TaSiAs (P4/nmm) | r2SCAN | density of states within about 0.2 eV of the Fermi energy: 0.240 states/eV per atom
ordered W0.25Mo0.75S2, 2D sheet, +4.5% uniaxial strain along a shortest lattice vector, other dimensions held | PBE | E_vac − E_VBM: 5.7 eV
Pb2InSbO6 (P4/mmm) | PBE | volume: 15 Å^3/atom
Ag2O3 (Fdd2), -1.5% uniaxial strain along [001] | PBEsol | volume: 12 Å^3/atom; vs observed: unstrained Ag2O3 (Fdd2): volume = 12.36 Å³/atom (diffraction)
NbWS2Se2, sheet, +1.5% biaxial strain in its plane | LDA | work function: 6.0 eV
MgSiO3 (Cm), at 5 GPa | rigid-ion Morse (force field) | volume: 10 Å^3/atom; vs observed: MgSiO3 (Pbca) at ambient pressure: volume = 10.43 Å³/atom (diffraction)
LaNiGa2 (Cmmm), +2.25% biaxial strain in the (001) plane | LDA | volume: 19 Å^3/atom
ordered In1.5Ga0.5O3 (R3) | HSE06@PBE | theoretical band gap: 2.6 eV